Q: What does DFT-PBEsol give for Ca3MgF8 (space group Pm-3m, cubic)?
A: The mean high-frequency relative permittivity is 2.296, the long-wavelength refractive index n_∞ averaged over polarisation directions is 1.515 and the extraordinary minus ordinary refractive index is 0.000.

Q: What does DFT-PBEsol give for InAl2P3 (space group I-4m2)?
A: The mean high-frequency relative permittivity is 9.073 and the long-wavelength refractive index n_∞ averaged over polarisation directions is 3.012.

Q: What does DFT-PBE give for InAlO3 (space group R3c, rhombohedral)?
A: The mean high-frequency relative permittivity is 4.227, the long-wavelength refractive index n_∞ averaged over polarisation directions is 2.056 and the extraordinary minus ordinary refractive index is -0.066.

Q: What does DFT (LDA) give for Rb2TeCl6 (space group Fm-3m, cubic)?
A: The mean high-frequency relative permittivity is 3.851, the long-wavelength refractive index n_∞ averaged over polarisation directions is 1.962 and the extraordinary minus ordinary refractive index is 0.000.
In experiments on it, the refractive index is 1.867 (powder, at 589 nm, grain immersion in white light).

Q: What does DFT-PBE give for NaInSi2O6 (space group C2/c, monoclinic)?
A: The mean high-frequency relative permittivity is 3.030 and the long-wavelength refractive index n_∞ averaged over polarisation directions is 1.741.
In experiments on it, the refractive index is 1.693 (at 589 nm, petrographic microscope).

Task: estimate the DFT-PBEsol result for CdMg3SeTe2S (space group Pmm2, orthorhombic).
Answer: mean high-frequency relative permittivity 5.765 and long-wavelength refractive index n_∞ averaged over polarisation directions 2.401

Task: estimate the DFT-PBEsol result for Cs3CuS (space group P6_3/mmc, hexagonal).
Answer: mean high-frequency relative permittivity 4.296

Task: estimate the DFT-PBE result for Na2Te (space group I4/mmm, tetragonal).
Answer: mean high-frequency relative permittivity 4.325, long-wavelength refractive index n_∞ averaged over polarisation directions 2.080 and extraordinary minus ordinary refractive index -0.001

Q: What does DFT-PBEsol give for AlGaB2As4 (space group P-42m, tetragonal) (remark: doubtful)?
A: The mean high-frequency relative permittivity is 12.70 and the long-wavelength refractive index n_∞ averaged over polarisation directions is 3.563.

Task: estimate the DFT-PBE result for SiGeN2O (space group Cc, monoclinic).
Answer: mean high-frequency relative permittivity 3.715 and long-wavelength refractive index n_∞ averaged over polarisation directions 1.927

Task: estimate the DFT-PBEsol result for Ba2ZrTiO6 (space group Fm-3m).
Answer: mean high-frequency relative permittivity 5.685, long-wavelength refractive index n_∞ averaged over polarisation directions 2.384 and extraordinary minus ordinary refractive index 0.000

Task: estimate the DFT-PBEsol result for tetragonal SrHfO3 (space group I4/mcm, tetragonal).
Answer: mean high-frequency relative permittivity 4.444, long-wavelength refractive index n_∞ averaged over polarisation directions 2.108 and extraordinary minus ordinary refractive index 0.033

Q: What does DFT-PBEsol give for HfGeSi4N8 (space group Pm)?
A: The mean high-frequency relative permittivity is 5.018.

Q: What does DFT-PBEsol give for alpha-NaS?
A: The mean high-frequency relative permittivity is 3.864 and the long-wavelength refractive index n_∞ averaged over polarisation directions is 1.966.

Task: estimate the PBE+D3(BJ) result for ordered Cs0.5Rb0.5Cl (space group P4/mmm, tetragonal).
Answer: mean high-frequency relative permittivity 2.419, long-wavelength refractive index n_∞ averaged over polarisation directions 1.555 and extraordinary minus ordinary refractive index -0.001

Task: estimate the PBE+D3(BJ) result for W2SeS3 (space group Cm).
Answer: mean high-frequency relative permittivity 12.16 and long-wavelength refractive index n_∞ averaged over polarisation directions 3.487

Task: estimate the DFT-PBEsol result for ordered Na0.25Li0.75Cl (space group Pm-3m, cubic).
Answer: mean high-frequency relative permittivity 2.896, long-wavelength refractive index n_∞ averaged over polarisation directions 1.702 and extraordinary minus ordinary refractive index 0.000

Task: estimate the DFT-PBEsol result for rock-salt KBr.
Answer: mean high-frequency relative permittivity 2.617, long-wavelength refractive index n_∞ averaged over polarisation directions 1.618 and extraordinary minus ordinary refractive index 0.000
In the lab, it shows an electronic permittivity of 2.44 and a refractive index of 1.539 (at 1701.2 nm, 295.15 K).

Task: estimate the DFT-PBE result for HfSnGe2O8 (space group C222, orthorhombic).
Answer: mean high-frequency relative permittivity 4.230 and long-wavelength refractive index n_∞ averaged over polarisation directions 2.057

Q: What does PBEsol+D3(BJ)-ATM give for CuAu-ordered AlGaN2 (space group P-4m2)?
A: The mean high-frequency relative permittivity is 5.179.
In the lab, Al0.5Ga0.5N (alloy, P63mc) shows an electronic permittivity of 4.4 (film, in the basal plane, infrared ellipsometry).

Task: estimate the DFT-PBEsol result for Ga3Al3P4Sb2 (space group Pmm2, orthorhombic) (remark: doubtful).
Answer: mean high-frequency relative permittivity 11.41 and long-wavelength refractive index n_∞ averaged over polarisation directions 3.378

Task: estimate the DFT-PBEsol result for CdGa2O4 spinel.
Answer: mean high-frequency relative permittivity 4.585, long-wavelength refractive index n_∞ averaged over polarisation directions 2.141 and extraordinary minus ordinary refractive index 0.000

Task: estimate the DFT-PBEsol result for K4AgAuAs2 (space group C2/m, monoclinic) (remark: doubtful).
Answer: mean high-frequency relative permittivity 7.510 and long-wavelength refractive index n_∞ averaged over polarisation directions 2.740

Q: What does DFT-PBEsol give for Mg6P3BrCl2 (space group R32, rhombohedral) (remark: doubtful)?
A: The mean high-frequency relative permittivity is 5.560 and the long-wavelength refractive index n_∞ averaged over polarisation directions is 2.358.

Q: What does DFT-PBEsol give for Cd3F2BrCl3 (space group Fmm2)?
A: The mean high-frequency relative permittivity is 3.036.

Task: estimate the DFT-PBEsol result for ScAl2InO6 (space group R3, rhombohedral).
Answer: mean high-frequency relative permittivity 4.123, long-wavelength refractive index n_∞ averaged over polarisation directions 2.030 and extraordinary minus ordinary refractive index -0.071

Q: What does DFT-PBEsol give for YScGa4N6 (space group Cm, monoclinic)?
A: The mean high-frequency relative permittivity is 6.234 and the long-wavelength refractive index n_∞ averaged over polarisation directions is 2.497.

Task: estimate the DFT-PBEsol result for LiSr3AsO6 (space group R-3c, rhombohedral).
Answer: mean high-frequency relative permittivity 3.811, long-wavelength refractive index n_∞ averaged over polarisation directions 1.952 and extraordinary minus ordinary refractive index -0.037

Task: estimate the DFT-PBE result for ordered Sn0.5Si0.5O2 (space group Pmn2_1, orthorhombic).
Answer: mean high-frequency relative permittivity 4.139

Task: estimate the DFT-PBE result for cubic AlP.
Answer: mean high-frequency relative permittivity 8.142, long-wavelength refractive index n_∞ averaged over polarisation directions 2.853 and extraordinary minus ordinary refractive index 0.000
In experiments on it, the electronic permittivity is 7.5 (zinc-blende) and the refractive index is 2.97 (at the band-gap energy).

Task: estimate the DFT-PBEsol result for CaPbZrTiO6 (space group Pm, monoclinic).
Answer: mean high-frequency relative permittivity 5.475

Task: estimate the DFT-PBE result for ordered In0.5Ga1.5O3 (space group R3, rhombohedral).
Answer: mean high-frequency relative permittivity 4.713 and long-wavelength refractive index n_∞ averaged over polarisation directions 2.171